{"compound": "sphalerite (zinc monosulfide)", "system": "+3% [001] uniaxial strain, lateral dimensions fixed", "experiment": "unstrained ZnS (zincblende, F-43m): band gap 3.54 eV (300 K, direct)", "method": "GW (G0W0@PBE)", "computed VBM–CBM gap [eV]": 3.18}
{"compound": "GaAl2PAs2", "space_group": "P3m1", "method": "HSE06@PBE", "computed VBM–CBM gap [eV]": 1.92}
{"compound": "ordered Zn0.25Hg0.75Se", "space_group": "P-43m", "method": "GGA-PBE", "computed VBM–CBM gap [eV]": 0.00}
{"compound": "RbAgBr2", "space_group": "P4/mmm", "method": "GGA-PBE", "computed VBM–CBM gap [eV]": 1.21}
{"compound": "alpha-Ta2C", "space_group": "P-3m1", "system": "-3.6% biaxial strain in the (0001) plane, other dimensions held", "experiment": "unstrained Ta2C (P-3m1): band gap 0 eV (a metal, no gap)", "method": "r²SCAN", "computed VBM–CBM gap [eV]": 0.00}
{"compound": "Li8SnO6", "space_group": "R-3", "method": "GLLB-SC", "computed VBM–CBM gap [eV]": 7.14}
{"compound": "ordered Cs0.5Na0.5Cl", "space_group": "P4/mmm", "method": "GGA-PBEsol", "computed VBM–CBM gap [eV]": 3.73}
{"compound": "BeTe (beryllium telluride)", "space_group": "F-43m", "experiment": "band gap 2.8 eV", "method": "GW (G0W0@PBE)", "computed VBM–CBM gap [eV]": 2.70}
{"compound": "2H-SnS2", "space_group": "P-3m1", "system": "+1% biaxial strain in the (0001) plane, other dimensions held", "experiment": "unstrained SnS2 (CdI2 type, P-3m1): band gap 2.21 eV (indirect, optical absorption)", "method": "GW (G0W0@PBE)", "computed VBM–CBM gap [eV]": 1.86}
{"compound": "half-Heusler BiNiY", "method": "LDA", "computed VBM–CBM gap [eV]": 0.21}
{"compound": "Ca3NSb", "space_group": "Pm-3m", "system": "+0.8% [001] uniaxial strain", "method": "HSE06", "computed VBM–CBM gap [eV]": 1.09}
{"compound": "NbAlC2", "space_group": "R-3m", "method": "GGA-PBEsol", "computed VBM–CBM gap [eV]": 0.00}
{"compound": "perovskite KMgF3", "space_group": "Pm-3m", "method": "WC", "computed VBM–CBM gap [eV]": 7.23}
{"compound": "LiKSe", "space_group": "P4/nmm", "system": "cell parameters taken from KLiTe", "method": "HSE06", "computed VBM–CBM gap [eV]": 2.75}
{"compound": "ScCaSiH", "space_group": "P3m1", "system": "cell parameters taken from CaAlSiH", "method": "r²SCAN", "computed VBM–CBM gap [eV]": 0.80}
{"compound": "ordered In0.5Al0.5P", "space_group": "P-4m2", "system": "biaxial ε∥ = +1.6%, (100) plane", "experiment": "In0.5Al0.5P (alloy, F-43m): smallest direct gap 2.61 eV (film, 6e+17 carriers per cm³, p-type cladding layer in laser structure, photoreflectance)", "method": "GW (G0W0@PBEsol)", "computed VBM–CBM gap [eV]": 2.02}
{"compound": "AlSc3C", "space_group": "Pm-3m", "system": "cell parameters taken from Ti3AlC", "method": "optB88-vdW", "computed VBM–CBM gap [eV]": 0.00}
{"compound": "B2 CdAg", "system": "1.5 GPa", "experiment": "CdAg (Pm-3m) at ambient pressure: band gap 0 eV (metallic, no gap)", "method": "GGA-PBE", "computed VBM–CBM gap [eV]": 0.00}
{"compound": "trigonal trimagnesium dibismuthide", "experiment": "Mg3Bi2 (amorphous): optical gap 0.26 eV (film, 85 K, as deposited, unannealed, optical absorption)", "method": "LDA", "computed VBM–CBM gap [eV]": 0.00}
{"compound": "layered α-lithium aluminium oxide", "system": "[0001]–[1-100] shear strain: +1.12%", "method": "PBE+D3", "computed VBM–CBM gap [eV]": 6.49}
{"compound": "rhombohedral Al4C3", "space_group": "R-3m", "system": "+2.25% uniaxial strain along [0001], other dimensions held", "experiment": "unstrained Al4C3 (R-3m): band gap 2.3 eV (single crystal, optical absorption)", "method": "GGA-PBEsol", "computed VBM–CBM gap [eV]": 1.18}
{"compound": "body-centered cubic elemental tantalum", "system": "biaxial ε∥ = +0.5%, (001) plane", "experiment": "unstrained Ta (Im-3m): band gap 0 eV (a metal, no gap)", "method": "r²SCAN", "computed VBM–CBM gap [eV]": 0.00}
{"compound": "LiI (lithium iodide)", "space_group": "Fm-3m", "experiment": "band gap 6.1 eV (NaCl structure)", "method": "PBE0@PBE", "computed VBM–CBM gap [eV]": 5.97}
{"compound": "beta-sodium azide", "method": "HSE06@PBE", "computed VBM–CBM gap [eV]": 5.29}